{"formula": "rhombohedral Tl3SbS3", "sg": "R3m", "xc": "r²SCAN+rVV10", "average volume per atom [A^3/atom]": 28}
{"formula": "orthorhombic titanium niobium carbide Ti3NbC4", "sg": "Cmmm", "xc": "DFT (r2SCAN)", "average volume per atom [A^3/atom]": 10}
{"formula": "tetragonal LiOH (anhydrous lithium hydroxide)", "sg": "P4/nmm", "measured": "volume 9.08 Å³/atom (diffraction)", "xc": "r²SCAN+rVV10", "average volume per atom [A^3/atom]": 8}
{"formula": "hexagonal lutetium yttrium oxide LuYO3", "sg": "P6_3/mmc", "xc": "DFT (r2SCAN)", "average volume per atom [A^3/atom]": 15}
{"formula": "rhombohedral calcium cobalt scandium oxide Ca3CoScO6", "sg": "R-3c", "xc": "r²SCAN+U", "average volume per atom [A^3/atom]": 12}
{"formula": "orthorhombic Ba4InSbO8", "sg": "Cmmm", "xc": "DFT (r2SCAN)", "average volume per atom [A^3/atom]": 17}
{"formula": "defect chalcopyrite magnesium gallium selenide", "xc": "r²SCAN+rVV10", "average volume per atom [A^3/atom]": 25}
{"formula": "KV(SO4)2", "sg": "C2/m", "xc": "r²SCAN+U", "average volume per atom [A^3/atom]": 14}